DFT results

Zr3TiC2Sn2 [P3m1] by TPSS -> density of electronic states g(E) within roughly 0.4 eV on either side of the Fermi level 0.424 states/eV per atom
In3Se2S2 [Imma] by r2SCAN -> density of electronic states g(E) within roughly 0.4 eV on either side of the Fermi level 0.302 states/eV per atom
SrCo2Al9 [P6/mmm], nickel substituting for cobalt, 1 in 4 by HSE06 -> density of electronic states g(E) within roughly 0.4 eV on either side of the Fermi level 0.156 states/eV per atom
monoclinic double perovskite Sr2CoWO6 by HSE06 -> density of electronic states g(E) within roughly 0.4 eV on either side of the Fermi level 0.000 states/eV per atom, largest on-site spin moment 2.684 μB; vs expt.: ordered moment 2.35 μB (powder, for Co, 4 K, neutron diffraction)
Nb2Ru3Ni3Al4 [P1], neutral nickel-on-ruthenium antisite (site 2 of 3), 36-atom cell by r2SCAN -> density of electronic states g(E) within roughly 0.4 eV on either side of the Fermi level 0.546 states/eV per atom
CoGa5 [I4/mcm], cadmium substituting for gallium (2-fold site), 1 in 20 by LDA -> density of electronic states g(E) within roughly 0.4 eV on either side of the Fermi level 0.439 states/eV per atom
BaMgCuSe3 [Cmcm], S substituting for Se (4-fold site), 1 in 18 by r2SCAN -> density of electronic states g(E) within roughly 0.4 eV on either side of the Fermi level 0.641 states/eV per atom
Pt3Cu [C2/m], neutral nitrogen in an interstitial position, 36-atom cell by PBEsol -> density of electronic states g(E) within roughly 0.4 eV on either side of the Fermi level 0.944 states/eV per atom
BaPd6Sb4 [P-6m2], arsenic substituting for antimony (9-fold site), 1 in 12 by r2SCAN+SOC -> density of electronic states g(E) within roughly 0.4 eV on either side of the Fermi level 0.469 states/eV per atom
La2Pt2Si3Ge [Amm2] by PBEsol -> density of electronic states g(E) within roughly 0.4 eV on either side of the Fermi level 0.355 states/eV per atom, mixing enthalpy with respect to Cmcm LaPtSi2 and Cmcm LaPtGe2 -22.85 meV/atom
Cu2ZnGeSTe3 [Cm] by r2SCAN+D3(BJ)-ATM -> density of electronic states g(E) within roughly 0.4 eV on either side of the Fermi level 0.109 states/eV per atom
spinel Mg2VO4 by BEEF-vdW -> density of electronic states g(E) within roughly 0.4 eV on either side of the Fermi level 0.371 states/eV per atom, near-EF spin polarization 99.99 %, largest on-site spin moment 0.974 μB
TaW5Au2 [P-4m2] by HSE12 -> density of electronic states g(E) within roughly 0.4 eV on either side of the Fermi level 0.618 states/eV per atom
Zr4VCN4 [Cm], tin substituting for zirconium (site 4 of 4), 1 in 12 by PBEsol -> density of electronic states g(E) within roughly 0.4 eV on either side of the Fermi level 0.385 states/eV per atom
YPd3Al2 [P63/mmc], neutral vacancy on the aluminum sublattice, 36-atom cell by PBEsol -> density of electronic states g(E) within roughly 0.4 eV on either side of the Fermi level 0.452 states/eV per atom
NiBi2 [Pa-3], arsenic substituting for bismuth, 1 in 16 by r2SCAN -> density of electronic states g(E) within roughly 0.4 eV on either side of the Fermi level 0.474 states/eV per atom
LuAgSn [P-62m], Au substituting for Ag, 16.7% Au by HSE12 -> density of electronic states g(E) within roughly 0.4 eV on either side of the Fermi level 0.108 states/eV per atom
Pt6PdSn [P4/mmm], silicon substituting for tin, 1 in 4 by SG4 -> density of electronic states g(E) within roughly 0.4 eV on either side of the Fermi level 0.988 states/eV per atom
Hf3Cu4Si2 [P-62m], neutral vacancy on the copper sublattice (9-fold site), 27-atom cell by HSE06 -> density of electronic states g(E) within roughly 0.4 eV on either side of the Fermi level 0.286 states/eV per atom
Ti3MoNi2 [P4/mmm], neutral titanium-on-nickel antisite, 24-atom cell by LDA -> density of electronic states g(E) within roughly 0.4 eV on either side of the Fermi level 1.143 states/eV per atom
Ba3In3Ga2 [P63/mmc], neutral nitrogen in an interstitial position, 32-atom cell by r2SCAN -> density of electronic states g(E) within roughly 0.4 eV on either side of the Fermi level 0.446 states/eV per atom
WB [C2/c], iridium substituting for tungsten, 1 in 14 by r2SCAN -> density of electronic states g(E) within roughly 0.4 eV on either side of the Fermi level 0.364 states/eV per atom
Co5NiSe8 [I-4m2], neutral nickel-on-selenium antisite (next to 4 Co), 28-atom cell by N12 -> density of electronic states g(E) within roughly 0.4 eV on either side of the Fermi level 0.773 states/eV per atom, near-EF spin polarization -11.78 %, total magnetic moment per cell 2.898 μB, largest on-site spin moment 1.359 μB
TaW3S3Se5 [P3m1], neutral vacancy on the tungsten sublattice (next to 3 S and 3 Se), 36-atom cell by rev-vdW-DF2 -> density of electronic states g(E) within roughly 0.4 eV on either side of the Fermi level 0.409 states/eV per atom
AgInSn [P2/m] by HLE17 -> density of electronic states g(E) within roughly 0.4 eV on either side of the Fermi level 0.397 states/eV per atom
Pt2Ge [I4/mmm] by PBEsol -> density of electronic states g(E) within roughly 0.4 eV on either side of the Fermi level 0.282 states/eV per atom
TiWMn4 [F-43m] by AM05 -> density of electronic states g(E) within roughly 0.4 eV on either side of the Fermi level 1.454 states/eV per atom
Pt5In [P-62m] by HSE12 -> density of electronic states g(E) within roughly 0.4 eV on either side of the Fermi level 0.660 states/eV per atom
Ti5VGa6 [Immm], neutral vacancy on the gallium sublattice (next to 4 Ga, 6 Ti and 2 V), 36-atom cell by r2SCAN -> density of electronic states g(E) within roughly 0.4 eV on either side of the Fermi level 0.661 states/eV per atom
TiCu3Zn4 [P4/mmm], neutral Zn-on-Ti antisite, 32-atom cell by r2SCAN -> density of electronic states g(E) within roughly 0.4 eV on either side of the Fermi level 0.397 states/eV per atom
MgTi5Ni6 [C2/m], hafnium substituting for titanium (site 2 of 3), 1 in 10 by rVV10 -> density of electronic states g(E) within roughly 0.4 eV on either side of the Fermi level 1.036 states/eV per atom
MgYCu [P-62m] by r2SCAN -> density of electronic states g(E) within roughly 0.4 eV on either side of the Fermi level 0.796 states/eV per atom